Crystal & Space group & Case & Theory & Volume per atom [Å^3/atom] & experiment \\
\hline
CoAuNi2Si4 & Pm & -3% biaxial strain in the (001) plane & DFT (r2SCAN) & 13 & - \\
H2MnFeO4 & Pmc2_1 & -0.5% uniaxial strain along [010] & DFT-PBEsol & 8 & - \\
MgCdZn4O6 & R3 & - & DFT (LDA) & 12 & - \\
PbAl2ZrO6 & R32 & - & DFT (r2SCAN) & 10 & - \\
Tl3AsSe2S & Cm & - & PET-OMAD-S (machine-learned potential) & 27 & - \\
AsSbSeTe2 & C2/m & - & DFT (LDA) & 28 & - \\
RuCoAl2 & P4/mmm & -0.8% biaxial strain in the (001) plane & DFT (r2SCAN) & 12 & - \\
WAl & P-6m2 & - & DFT-PBE & 16 & - \\
Cr5Co10In4Bi & R-3m & - & DFT-PBE & 14 & - \\
TaMo2N3 & P-6m2 & -2% uniaxial strain along [0001] & DFT-PBEsol & 10 & - \\
SnGeO4 & Pmn2_1 & - & DFT-PBE & 11 & - \\
Sr3HfZrO7 & I4mm & - & DFT-PBEsol & 15 & - \\
Ni2Cu5 & C2/m & +1.2% biaxial strain in the (001) plane & DFT-PBEsol & 11 & - \\
kesterite-type Cu2ZnSnSe4 & - & -1.5% uniaxial strain along [001] & PET-OMAD-S (machine-learned potential) & 23 & unstrained Cu2ZnSnSe4 (I-42m): volume 22.93 Å³/atom (diffraction) \\
galena (PbS) & Fm-3m & at 1 GPa & DFT-PBEsol & 25 & PbS (Fm-3m) at ambient pressure: volume 25.86 Å³/atom (120 K, diffraction) \\
CoPdGa & Pnma & - & DFT-PBE & 13 & - \\
SrAl2ZrO6 & R32 & - & rigid-ion Morse (force field) & 10 & - \\
SnGe2O6 & C2 & - & rigid-ion Morse (force field) & 18 & - \\
Nb7Co6 & R-3m & +1.5% biaxial strain in the (0001) plane & PET-MAD-S 1.6 (machine-learned potential) & 14 & - \\
BaAu2 & P6/mmm & - & PBE+D3 & 28 & volume 27.44 Å³/atom (diffraction) \\
KGaF4 & I-4m2 & - & DFT-PBE & 17 & KGaF4 (Pnma): volume 14.56 Å³/atom (diffraction) \\
W2Pt & Fm-3m & - & DFT (r2SCAN) & 18 & - \\
Ag2InGaS4 & I-4 & - & DFT-PBE & 24 & - \\
ScInGa2O6 & R3 & - & DFT-PBEsol & 11 & - \\